strontium thorium lithium telluride (Sr2ThLi2Te5) (C2/m, #12) was studied in SevenNet-l3i5 (machine-learned potential), where its bulk modulus B equals 29 GPa.
Within vdW-DF-cx, BaZrN2 (P4/nmm) is found to have a calculated lowest direct band-gap energy E_dir of 1.062 eV. As measured, it has a smallest direct gap of 1.99 eV (298 K, diffuse reflectance).
Within r²SCAN, ordered CaAuAs0.25P0.75 (Imm2, #44) is found to have a bulk modulus B of 75 GPa.
anti-K2NiF4-type Bi2Ca4O was studied in MACE-MPA-0 (machine-learned potential), where its cell volume per atom equals 27 Å3/atom.
Within GGA-PBEsol, titanium niobium phosphide (TiNbP2) (P-3m1, #164) (constrained to the TiWP2 lattice) is found to have a room-temperature resistivity of 25 μΩ cm.
intermetallic BaCuAl2 (R-3m, #166) (constrained to the BaPtAl2 lattice) was studied in GGA-PBEsol, where its room-temperature resistivity equals 36 μΩ cm.
AlB2-type MgB2 (P6/mmm) was studied in r²SCAN, where its Debye temperature from elastic constants equals 1057 K. Experimentally, it has a Debye temperature of 750 K (AlB2 type, calorimetric, specific heat).
Within SevenNet-0 (machine-learned potential), cesium yttrium lutetium fluoride (CsYLuF7) (Amm2, #38) is found to have a wavenumber of the lowest-lying optical phonon at the Brillouin zone centre (negative if imaginary) of 53.63 cm⁻¹.
Within N12, InGa4P4Sb (Cm) is found to have an enthalpy of mixing ΔH_mix from the Cm end members In5P4Sb and Ga5P4Sb of 6.053 meV per atom.
Within HSE, CdBe6S7 (R3m) is found to have a calculated lowest direct band-gap energy E_dir of 2.810 eV and a harmonic average of the effective mass of holes over crystal directions of 0.712 mₑ.
ordered Sn0.5Ge0.5Se2 (C2/m, #12) (biaxially strained by -1.5% in the (100) plane) was studied in BEEF-vdW, where its energy difference ΔE with respect to the unstrained lattice equals 4.531 meV per atom and its average in-plane normal stress (+ tensile, − compressive) equals -1.794 GPa.
Within B3LYP, Ga3CuP2Se2 (P-4m2, #115) is found to have a calculated lowest direct band-gap energy E_dir of 1.838 eV.
Within DFT-LDA, ZnSiN2 (R-3m, #166) is found to have a calculated bandgap of 2.2 eV.
Within MS-B86bl, Ta3Ir2NiZnAl2 (Amm2) (remark: doubtful: the cell isn't fully relaxed) is found to have a ΔH_f of -0.5 eV per atom.
Within PET-OMat-S (machine-learned potential), intermetallic V2Sn (I4/mmm, #139) (biaxially strained by -1% in the (100) plane) is found to have an energy difference ΔE with respect to the unstrained lattice of 2.251 meV per atom and an average in-plane normal stress (+ tensile, − compressive) of -2.265 GPa.
Ga3AlNSbAs2 (Pm) was studied in r2SCAN+D4, where its near-Fermi-level density of states (DOS, window half-width ≈ 0.4 eV) equals 0.087 states/eV per atom and its enthalpy of mixing ΔH_mix from the Pm end members Ga3AlNAs3 and Ga3AlNSb3 equals 25.70 meV per atom.
Within BLYP, LaSnSbO6 (P312) is found to have a calculated bandgap of 3.4 eV.
1T-HfTe2 (P = 1.5 GPa) was studied in r2SCAN+D3(BJ) (remark: without LO-TO splitting), where its top zone-centre optical mode equals 188 cm⁻¹.
Within r²SCAN, Ga2NAs (P3m1, #156) (biaxially strained by +0.5% in the (11-20) plane) is found to have an ε_⊥ (normal to the (11-20) plane) of -0.577 %.
Within DD-r2SCANH, In2MgGeN4 (I-4, #82) is found to have a calculated lowest direct band-gap energy E_dir of 2.162 eV.
anatase TiO2 (I4_1/amd, #141) (shear strain of +3% between the [001] and [100] directions) was studied in r2SCAN+D3(BJ)-ATM (remark: doubtful: the differences between the cells may be largely numerical noise or rounding), where its wavenumber of the lowest-lying optical phonon at the Brillouin zone centre (negative if imaginary) equals 141.4 cm⁻¹.
Within HISS+SOC, intermetallic Zr3ScAu4 (I4mm, #107) is found to have a cell volume per atom of 20 Å3/atom.
BiRhCl6 (C2) (on the lattice of BiRhBr6) was studied in PET-MAD-S 1.6+D3(BJ) (machine-learned potential) (remark: without LO-TO splitting), where its top zone-centre optical mode equals 307 cm⁻¹.
Within MACE-MPA-0 (machine-learned potential), Cs2RbTeH (P4/mmm, #123) is found to have a single-crystal elastic constant C44 of 7.38 GPa, an isotropic Poisson ratio (VRH) of 0.253, a longitudinal sound velocity v_l (polycrystalline) of 2.642 km s⁻¹, a transverse acoustic velocity v_T in polycrystalline form of 1.518 km s⁻¹ and a Debye temperature from elastic constants of 147.2 K.
Within DFT-LDA, LuNi2Si2 (I4/mmm) (+1% uniaxial strain along [100]) is found to have a near-Fermi-level density of states (DOS, window half-width ≈ 0.2 eV) of 0.588 states/eV per atom.
intermetallic Cu3Ag (I4/mmm, #139) was studied in r²SCAN (remark: without LO-TO splitting), where its top zone-centre optical mode equals 224 cm⁻¹.
intermetallic MgScZr (P4/nmm, #129) was studied in r2SCAN+rVV10, where its ΔH_f equals 0.0 eV per atom.
NaRhS2 (P-3m1) was studied in PBEsol+SOC, where its electron band mass equals 0.36 mₑ.
Ti2Ge2O7 (C2/m) was studied in GGA-PBEsol, where its bulk modulus B equals 150 GPa.
Within r2SCAN+D3(BJ), hafnium sulfide (HfS2) (R-3m, #166) is found to have an energy relative to the 1T phase of 6.82 meV per atom.
Within MACE-MPA-0 (machine-learned potential), intermetallic FeNi4 (Immm, #71) (remark: without LO-TO splitting) is found to have a top zone-centre optical mode of 245 cm⁻¹.
Al6NP4As (P3m1, #156) was studied in HSE, where its calculated lowest direct band-gap energy E_dir equals 0.989 eV and its harmonic average of the effective mass of holes over crystal directions equals 0.363 mₑ.